Simulation summary

HSE06 gives a film, in (100) orientation, of K$_2$NaNbSe$_4$ (thickness: approx. 12 Å, indexing: ordered cell, substitution: Te for outermost Se) an E$_{vac}$ − E$_{CBM}$ of 4.01 eV.
PBEsol gives a film, in (001) orientation, of Ag$_4$SnSe$_5$ (approximately 8 Å thick, with Ti on the outermost Sn sites) a density of states within about 0.2 eV of the Fermi energy of 0.422 states/eV per atom.
PET-OMAD-S (machine-learned potential) gives the (010) surface of HfRhAl [Pnma] (8.5 Å film) a specific surface energy of 1.89 J/m2.
r2SCAN gives a neutral Cl interstitial in LiBaInCl6 [P312] (27-atom cell) a total magnetization of the cell of 1 Bohr magnetons and a maximum site-projected spin moment of 0.531 Bohr magnetons.
In the lab, bulk Cu2GeS3 (Cc) shows a band gap of 1.59 eV (exciton photoluminescence). LDA predicts that the (110) facet of orthorhombic copper germanium sulfide [Cmc2$_1$, orthorhombic] (thickness t = 11.1 Å) has a calculated E$_{gap}$ of 0.85 eV.
r2SCAN gives Y substituting for Zr in ZrPtGa [P-62c] (1 in 12) a density of states within about 0.4 eV of the Fermi energy of 0.356 states/eV per atom.
r2SCAN+rVV10 predicts that Co substituting for Ge (Co$_{Ge}$) (site 1 of 2) in rhombohedral Ge$_3$Te$_4$ [R-3m, rhombohedral] (1 out of 12) has a unit-cell parameter a of 4.003 Å, a unit-cell parameter c of 40.92 Å and an avg. dopant–NN distance (6 neighbors) of 2.607 Å.
optB86b-vdW predicts that Zn substituting for Ga (Zn$_{Ga}$) in chalcopyrite copper gallium sulfide [I-42d, tetragonal] (1 out of 8) (remark: doubtful: it includes the strain energy of another functional's geometry) has a substitutional energy of 0.34 eV.